Simulation summary

When Th2TiAl3 (R-3m, rhombohedral) is calculated with DFT (r2SCAN), the magnetization M is 0.00 μ_B/atom.
Experiment gives Li3Ga(BO3)2 (P-1) a volume of 9.46 Å³/atom (diffraction). When Li3Ga(BO3)2 (P-1, triclinic) is calculated with DFT (r2SCAN), the volume is 9.7 Å³/atom.
We ran PBEsol+DMFT at 600 K with a fixed double counting, paramagnetic on Fe5GeB2 (I4/mcm, tetragonal) and found that its DMFT gap in the paramagnetic phase is 0.0 eV, its correlation-induced mass enhancement calculated with DMFT is 2.90, its Sommerfeld parameter γ per f.u. in dynamical mean-field theory (DMFT) is 120.9 mJ/(mol K²), its largest instantaneous local magnetic moment along one axis from DMFT is 2.12 μ_B and its max. long-lived local moment mz (DMFT, PM phase) is 1.35 μ_B.
When TaVP (Pnma, orthorhombic) is calculated with DFT (r2SCAN), the volume is 13.8 Å³/atom.
We ran DFT (r2SCAN) on skutterudite CeRu4Sb12 and found that its shear modulus is 59 GPa and its Young's modulus is 149 GPa.
We ran DFT (r2SCAN) on Ti3Nb2MoB4 (Amm2) and found that its magnetization M is 0.00 μ_B/atom.
Experimentally, SbSiTe3 (R-3) has a band gap of 0.6 eV (powder, optical absorption edge). We ran DD-RSH-CAM with spin-orbit coupling on SbSiTe3 (R-3, rhombohedral) and found that its computed VBM–CBM gap is 0.69 eV.
We ran G0W0 with the Bethe-Salpeter equation (from r²SCAN) on SrWN3 (P21/c, monoclinic) and found that its G0W0-BSE energy of the first direct exciton is 2.23 eV and its lowest singlet exciton binding energy based on G0W0 quasiparticle energies is 0.339 eV.